Calculated properties

We ran r²SCAN on orthorhombic NbWSi$_{4}$ (Amm2, No. 38) (biaxial ε$_{∥}$ = +2.4%, (010) plane) and found that its average volume per atom is 14.7 A^3/atom.
We ran PBE+U on gamma-HMnO$_{2}$ (under 4 GPa pressure) and found that its average volume per atom is 8.4 A^3/atom. As measured, HMnO2 (P21/c) at ambient pressure has a volume of 8.45 Å³/atom (diffraction).
We ran GGA-PBEsol on hexagonal KMgBO$_{3}$ (P6$_{3}$/mmc, No. 194) and found that its average volume per atom is 11.0 A^3/atom. As measured, KMgBO3 (P213) has a volume of 13.30 Å³/atom (295 K, diffraction).
When Cu2InAlO4 (P2/m) is calculated with GGA-PBE, the average volume per atom is 12.3 A^3/atom.
We ran SevenNet-l3i5+D3(BJ) (machine-learned potential) on ScLuO3 (P3m1) (+0.8% biaxial strain in the (0001) plane) and found that its average volume per atom is 11.8 A^3/atom.
When CrFePtNi (Pmm2) is calculated with rSCAN, the average volume per atom is 12.8 A^3/atom.
We ran CHGNet 0.3.0 (machine-learned potential) on orthorhombic HfVO$_{4}$ (Cmmm, No. 65) and found that its average volume per atom is 11.5 A^3/atom.
When trigonal TiYO$_{3}$ (P3m1, No. 156) (under 20 GPa pressure) is calculated with PET-OMat-S (machine-learned potential), the average volume per atom is 10.8 A^3/atom. Experimentally, TiYO3 (Pnma) at ambient pressure has a volume of 11.47 Å³/atom (127 K, diffraction).